Calculated properties

With hybrid DFT (HSE06), we obtain for orthorhombic Ag2CaGeF8(010) surface (Cmmm) (slab thickness = 7.6 Å) a theoretical electronic band gap of 4.11 eV.
Calculations on La_Sc in tetragonal ZnScMg2 (I4/mmm) (1 in every 10 substituted) with DFT (PBEsol) yield an energy of substitution of 0.23 eV.
With AM05, we obtain for tetragonal Nb9Ta(101) surface (P4/mmm) (slab thickness = 6.4 Å) a workfunction of 3.10 eV.
Calculations on alpha-cobalt (P6_3/mmc) with TM yield an average DOS within approximately ±0.4 eV of the Fermi level of 0.911 states/eV per atom, a spin polarization near EF of -66.77 % and a largest on-site spin moment of 1.674 Bohr magnetons. Experimentally, Co (P63/mmc) has an ordered moment of 1.71 μB (powder, for Co).
Calculations on Zr2TiVS8 (P-3m1) with DFT (r2SCAN) yield a theoretical energy gap between occupied and unoccupied states of 0.000 eV.
With HISS, we obtain for Cu_Al (11-fold site) in rhombohedral Al8ZnNi6 (R-3) (1 in every 16 substituted) an average DOS within approximately ±0.4 eV of the Fermi level of 0.268 states/eV per atom.
Calculations on monoclinic Pt5Pd3Cr2 (Pm) with vdW-DF2 (remark: not the ground state; doubtful: it includes the strain energy of another functional's geometry) yield a ΔE_mix vs. I4/m CrPd4 and I4/m CrPt4 of -13.96 meV/atom.
Calculations on hexagonal Al3PtY3Si2(10-10) surface (P-62m) (slab thickness = 5.9 Å) with DFT (PBEsol) yield a workfunction of 3.18 eV.
Calculations on V_Au^× (site 2 of 2) in hexagonal SnAgAu6 (P-6m2) (24-atom supercell, elemental reference states) with hybrid DFT (HSE06) (remark: doubtful: it includes the strain energy of another functional's geometry) yield a defect formation enthalpy ΔHf of 0.38 eV.
With HISS, we obtain for V_P^× (site 1 of 5) in monoclinic Al3In3P5Sb (Cm) (36-atom supercell) (remark: doubtful) a theoretical width of the largest electronic gap close to EF of 0.566 eV and a net magnetic moment of the simulation cell (spin only) of 1 Bohr magnetons.
Calculations on V_Cr^× in cubic Cr2WTa (Fm-3m) (32-atom supercell, elemental reference states) with hybrid DFT (HSE06) (remark: doubtful: it includes the strain energy of another functional's geometry) yield a defect formation enthalpy ΔHf of 2.04 eV.
Calculations on monoclinic Sn4SeSTe2 (Pm) with PET-MAD-S 1.6 (machine-learned potential) yield a transverse sound velocity vt of the polycrystalline aggregate of 1.440 km/s and a Debye temperature ΘD from the average sound velocity of 152.7 K.